First-principles data

With PET-OMAD-S (machine-learned potential), we obtain for ordered Hf₀.₅Zr₀.₅Ag₄ (C2/m, No. 12) (uniaxial strain ε = +2.4% along [100]) an average volume per atom of 17.6 Å³/atom.
Calculations on VBiF₆ (R3̄, No. 148) with PBEsol yield an average volume per atom of 15.5 Å³/atom.
With PBEsol, we obtain for LiNi₃ (Pmm2, No. 25) an average volume per atom of 10.4 Å³/atom.
With r2SCAN, we obtain for Mg2Ge2PSb3 (C2) an average volume per atom of 28.7 Å³/atom.
Calculations on Au₂SrSiS₄ (I222, No. 23) with PBEsol yield an average volume per atom of 22.6 Å³/atom.
With r2SCAN+D3(BJ), we obtain for C₁₄H₄S₁₂ (P2₁, No. 4) an average volume per atom of 15.8 Å³/atom. In experiments on C14H4S12 (P21), the volume is 16.21 Å³/atom (210 K, diffraction).
Calculations on SrCsCO₃F (P6̄m2, No. 187) (ε_biax = -1% in the (112̄0) plane) with r2SCAN yield an average volume per atom of 17.4 Å³/atom.
With SG4, we obtain for Hg2Be4Se3Te3 (P3m1) an average volume per atom of 23.0 Å³/atom.
With r2SCAN, we obtain for Ga₃In₃P₂As₄ (P3m1, No. 156) an average volume per atom of 24.7 Å³/atom.
Calculations on NiNa₂O₂ (Immm, No. 71) (ε_biax = -1% in the (100) plane) with PBEsol yield an average volume per atom of 12.0 Å³/atom. As measured, unstrained NiNa2O2 (Cmc21) has a volume of 11.84 Å³/atom (diffraction).
Calculations on SnAuAs (C2, No. 5) with SevenNet-0 (machine-learned potential) (remark: doubtful: it relaxed to a cell whose proportions differ from the given one's by over 8%) yield an average volume per atom of 28.2 Å³/atom.
Calculations on InNi₂PdSb (P3m1, No. 156) (ε_biax = +2% in the (0001) plane) with BEEF-vdW yield an average volume per atom of 17.7 Å³/atom.
With vdW-DF-cx, we obtain for CrRu3 (Pm-3m) (+2.4% uniaxial strain along [001]) an average volume per atom of 13.2 Å³/atom.
Calculations on Cu₃Ni₄Co (Cmmm, No. 65) with HISS (remark: doubtful) yield an average volume per atom of 12.2 Å³/atom.
Calculations on Bi₂ZnHf₆ (P6̄2m, No. 189) with HSE06 yield an average volume per atom of 22.0 Å³/atom.
With r2SCAN, we obtain for AlGaIn₅N₇ (R3m, No. 160) (uniaxial strain ε = -1% along [0001]) an average volume per atom of 11.5 Å³/atom.
Calculations on 2H-BaNiO3 (P63/mmc) with PBEsol yield an average volume per atom of 12.9 Å³/atom. Experiment gives it a volume of 13.20 Å³/atom (diffraction).
With HISS, we obtain for SnNi₅ (R32, No. 155) (without spin polarization) an average volume per atom of 11.7 Å³/atom.
Calculations on In₂Sc₂C (R3̄m, No. 166) with r2SCAN+SOC yield an average volume per atom of 20.2 Å³/atom.
With r2SCAN, we obtain for Sn (P43212) an average volume per atom of 31.2 Å³/atom. Measurements on Sn (I41/amd) find a volume of 27.06 Å³/atom (298 K, diffraction).
With LDA, we obtain for 2H-TaS₂ an average volume per atom of 17.9 Å³/atom. Measurements on it find a volume of 19.18 Å³/atom (diffraction).
With PET-OMat-S (machine-learned potential), we obtain for InLa₄Te₂S (I4/mmm, No. 139) an average volume per atom of 32.4 Å³/atom.
With HSE06+D3, we obtain for C₁₂H₈AgN₅O₃ (C2, No. 5) (under 6 GPa) an average volume per atom of 8.9 Å³/atom. Measurements on C12H8AgN5O3 (C2) at ambient pressure find a volume of 11.46 Å³/atom (293 K, diffraction).
With PET-OMat-S (machine-learned potential), we obtain for TaSrH₇ (P2₁/m, No. 11) (under 9 GPa) an average volume per atom of 8.5 Å³/atom.
Calculations on Al₆NiTi (C2/m, No. 12) (under 5 GPa) with LDA yield an average volume per atom of 13.7 Å³/atom.
With PBEsol, we obtain for SnFe₅ (P3̄m1, No. 164) (ε_biax = -4.5% in the (0001) plane) an average volume per atom of 11.8 Å³/atom.
With r2SCAN, we obtain for HfNb6C2N5 (Imm2) an average volume per atom of 11.1 Å³/atom.
With LDA, we obtain for HgPb₃Te₄ (P4/mmm, No. 123) an average volume per atom of 31.2 Å³/atom.
With PET-OMAD-S (machine-learned potential), we obtain for Au₂Nb₃ (I4/mmm, No. 139) (ε_biax = +1% in the (001) plane) an average volume per atom of 17.4 Å³/atom. When unstrained Au2Nb3 (I4/mmm) is measured, the volume is 17.34 Å³/atom (diffraction).
With PET-OMat-S+D3(BJ) (machine-learned potential), we obtain for C2H18CdN2O12S2 (P-1) an average volume per atom of 9.0 Å³/atom. When C2H18CdN2O12S2 (P-1) is measured, the volume is 9.09 Å³/atom (293 K, diffraction).
Calculations on OsO₂F₄ (P6₁, No. 169) (ε_biax = +1.5% in the (0001) plane) with r2SCAN+D3(BJ) yield an average volume per atom of 13.8 Å³/atom.
With r2SCAN+rVV10, we obtain for AlGa₃Se₃S (P3m1, No. 156) (under 4.5 GPa) an average volume per atom of 21.6 Å³/atom.